Simulation summary

Al5Sb3Te3 (Pmm2), (001) in-plane biaxial strain of +0.5% by HSE06 -> theoretical E_g (direct) 1.583 eV, energy relative to the unstrained structure 0.331 meV atom⁻¹, mean in-plane normal stress in the tension-positive convention 0.347 GPa
AlBr2I (C2/m) by r²SCAN (remark: doubtful: it includes the strain energy of another functional's geometry) -> E_form -1.22 eV atom⁻¹
Ti5ZnTl2 (I4/mmm) by r²SCAN -> theoretical electronic band gap 0.00 eV
NbMo2SiC4 (P3m1), P3m1 site ordering, fraction of unlike pairs = 30% by mBEEF (remark: doubtful: it includes the strain energy of another functional's geometry) -> energy relative to the P3m1 ordering with 20% unlike pairs 13.20 meV atom⁻¹
TaHf7N4 (P3m1), (0001) in-plane biaxial strain of +0.8% by HSE06 -> density of states within about 0.4 eV of the Fermi energy 0.419 states/eV per atom, energy relative to the unstrained structure 2.533 meV atom⁻¹, mean in-plane normal stress in the tension-positive convention 3.409 GPa
Mg3Cd2HgTe6 (Cm), uniaxial [100] strain of +1.5% by HSE06 -> theoretical E_g (direct) 1.758 eV, energy relative to the unstrained structure 0.902 meV atom⁻¹, uniaxial normal stress (compression negative) 0.585 GPa
Ir8Cu (I4/mmm) by r²SCAN -> density of states within about 0.2 eV of the Fermi energy 1.068 states/eV per atom, G_H 180.3 GPa, Hill-averaged Young's modulus 459.9 GPa, C11 593.9 GPa, C12 192.4 GPa, C13 235.1 GPa
TiSeS4 (P2/m), (100) in-plane biaxial strain of -3.6% by LDA -> threshold energy for strong absorption (10 per micrometer) 0.934 eV, reflectivity at 589 nm 36.50 %, 589 nm refractive index 3.369, optical extinction coefficient at a wavelength of 589 nm 1.461, 193 nm refractive index 0.907, optical extinction coefficient at a wavelength of 193 nm 1.961
In2GaP2As (Imm2) by rSCAN -> theoretical E_g (direct) 0.760 eV
B2 CoGa (Pm-3m) by r2SCAN+rVV10 -> theoretical electronic band gap 0.00 eV
ordered Mg0.5Cd0.5S0.5Te0.25Se0.25 (Pm) by SOGGA11-X -> theoretical electronic band gap 3.90 eV
C16H10ZnN4O2 (P-1), uniaxial [100] strain of +2.4% by r2SCAN+D3(BJ) (remark: doubtful) -> directionally averaged hole effective mass (harmonic mean) 3.468 m₀
ScB2N3 (P6_3/m), same cell size and shape as AlB2N3 by GW (G0W0@r2SCAN) -> theoretical electronic band gap 3.09 eV
CuZn2P2O8 (P-1), -3.6% biaxial strain in the (100) plane by r²SCAN -> highest spin moment of any atom 0.683 Bohr magnetons, energy relative to the unstrained structure 15.86 meV atom⁻¹, mean in-plane normal stress in the tension-positive convention -6.350 GPa
ordered Sn0.5Ge0.5Se (P4/mmm) by PBEsol -> E_form -0.30 eV atom⁻¹
LaAgZn2Si (Imm2) by PBEsol -> E_form -0.44 eV atom⁻¹
Y2HfIr3 (P4/mmm) by LAK -> cell volume per atom 19.7 Å³ per atom
Al7As4Sb3 (R3), +2.4% uniaxial strain along [0001] by rVV10 -> cell volume per atom 26.9 Å³ per atom
SnZn4Se5 (I-4m2) by MS2 -> theoretical electronic band gap 0.89 eV
Ge7C (P-43m) by PBEsol+D3(BJ) -> density of states within about 0.2 eV of the Fermi energy 0.085 states/eV per atom
PdPtB (P2/m), (001) in-plane biaxial strain of +0.75% by HSE06 -> cell volume per atom 12.8 Å³ per atom
cubic lanthanum aluminate, (001) in-plane biaxial strain of -1% by PBEsol -> cell volume per atom 10.6 Å³ per atom [measured: unstrained LaAlO3 (Pm-3m): volume 11.11 Å³/atom (diffraction)]
Bi3RuSc2O9 (P-3m1) by r²SCAN -> cell volume per atom 13.2 Å³ per atom
CsB3S5 (P1) by MACE-MPA-0 (machine-learned potential) -> cell volume per atom 24.4 Å³ per atom